Calculated properties

MgB4 (magnesium boride) (space group Pnma) by HSE06+D3 → computed smallest direct band-gap energy Eg,dir 1.22 eV
Cd4I3P2 (space group Pbca), structure from r2SCAN with the rVV10 vdW correction by G₀W₀@r2SCAN, plus r2SCAN's shift by spin-orbit coupling → computed smallest direct band-gap energy Eg,dir 2.49 eV
ferroelectric LiTaO3 (space group R3c) by optB88-vdW → computed smallest direct band-gap energy Eg,dir 3.81 eV [lab value: smallest direct gap = 4.9 eV (298 K)]
CdMoO6Te (space group P-421m) by r2SCAN0 → computed smallest direct band-gap energy Eg,dir 5.59 eV [lab value: band gap = 3.59 eV (tetragonal)]
magnetite (Fe3O4) by r2SCAN0 → computed smallest direct band-gap energy Eg,dir 2.17 eV
marcasite-type P2Ru (space group Pnnm), structure from r2SCAN relaxation by B3LYP → computed smallest direct band-gap energy Eg,dir 2.17 eV
Dy2O3 (dysprosium oxide) (space group Ia-3) by HSE06+D3 (remark: 4f levels left out) → computed smallest direct band-gap energy Eg,dir 5.62 eV [lab value: band gap = 5.0 eV]
chalcopyrite AgAlSe2 (space group I-42d) by PBE+D3 → computed smallest direct band-gap energy Eg,dir 1.23 eV [lab value: band gap = 2.55 eV]
cubic O3Y2 by PBE0 → computed smallest direct band-gap energy Eg,dir 6.43 eV [lab value: band gap = 5.6 eV (approximate)]
B3NaO5 (space group P21/c) by HSE06+D3 → computed smallest direct band-gap energy Eg,dir 7.16 eV
wurtzite CdSe by r2SCAN+D3 → computed smallest direct band-gap energy Eg,dir 1.14 eV [lab value: band gap = 1.74 eV (300 K)]
RbCuZrS3 (rubidium copper zirconium sulfide) (space group Cmcm) by rVV10 → computed smallest direct band-gap energy Eg,dir 0.66 eV [lab value: band gap = 1.44 eV (diffuse reflectance)]
intermetallic HfPtSn (space group F-43m) by HSEsol → computed smallest direct band-gap energy Eg,dir 2.47 eV
wurtz-stannite CdGeLi2S4 by HSEsol → computed smallest direct band-gap energy Eg,dir 3.45 eV [lab value: band gap = 3.15 eV]
antifluorite K2S, structure from r2SCAN with the rVV10 vdW correction by G₀W₀@PBE → computed smallest direct band-gap energy Eg,dir 4.29 eV
BaY2CuO5 (barium yttrium copper oxide) (space group Pnma) by PBE0 → computed smallest direct band-gap energy Eg,dir 4.57 eV
orthorhombic SbZn (space group Pbca), structure from r2SCAN relaxation by PBE0 → computed smallest direct band-gap energy Eg,dir 1.44 eV
BaOSZn (space group Cmcm), structure from r2SCAN relaxation by PBE0 → computed smallest direct band-gap energy Eg,dir 4.39 eV
hexagonal GeO2 by SCAN → computed smallest direct band-gap energy Eg,dir 4.03 eV [lab value: band gap = 6.6 eV (hexagonal, quartz type)]
GaP (gallium phosphide), structure from r2SCAN relaxation by CAM-B3LYP → computed smallest direct band-gap energy Eg,dir 5.28 eV [lab value: smallest direct gap = 2.78 eV (zincblende, 300 K, at zone centre)]
delta-AsNaSe2, structure from r2SCAN with the rVV10 vdW correction by G₀W₀@HSE06 → computed smallest direct band-gap energy Eg,dir 2.15 eV [lab value: AsNaSe2 (gamma, monoclinic Pc): band gap = 1.87 eV (powder, 300 K, diffuse reflectance)]
1T-PtS2, structure from r2SCAN with the rVV10 vdW correction by PBE0 (remark: it relaxed far from the starting structure) → computed smallest direct band-gap energy Eg,dir 2.26 eV
bismoclite (BiClO), structure from r2SCAN with the rVV10 vdW correction by DD-RSH-CAM with spin-orbit coupling → computed smallest direct band-gap energy Eg,dir 4.30 eV [lab value: smallest direct gap = 3.5 eV (298 K, optical absorption)]
Ce6S17Si4 (space group P-1) by BLYP → computed smallest direct band-gap energy Eg,dir 0.13 eV [lab value: band gap = 2.56 eV (triclinic)]
δ-S3Y2 (space group P21/m), structure from r2SCAN relaxation by r2SCAN0 → computed smallest direct band-gap energy Eg,dir 3.33 eV [lab value: band gap = 2.58 eV (monoclinic)]
monoclinic GaSe2Tl, structure from r2SCAN with the rVV10 vdW correction by LAK → computed smallest direct band-gap energy Eg,dir 1.91 eV
Na2Ta4O11 (space group R-3c) by HSE06 → computed smallest direct band-gap energy Eg,dir 5.18 eV [lab value: smallest direct gap = 4.5 eV (powder, UV-vis diffuse reflectance)]
K3NaSn3Se8 (space group P4/nbm), on the r2SCAN+rVV10 structure by PBE0 → computed smallest direct band-gap energy Eg,dir 3.07 eV
paraelectric ISSb by HSE06+D3 → computed smallest direct band-gap energy Eg,dir 2.32 eV [lab value: smallest direct gap = 1.88 eV (paraelectric, along c, 298 K, E parallel to c, absorption edge)]
xenotime O4PYb by HSE06+D3 → computed smallest direct band-gap energy Eg,dir 4.81 eV
LiGaO2 (space group Pna21) by r2SCANh → computed smallest direct band-gap energy Eg,dir 4.90 eV [lab value: band gap = 5.6 eV (powder, optical band gap)]
rock-salt PbSe (space group Fm-3m) by HSEsol → computed smallest direct band-gap energy Eg,dir 0.55 eV [lab value: smallest direct gap = 0.29 eV (rocksalt, 300 K, direct)]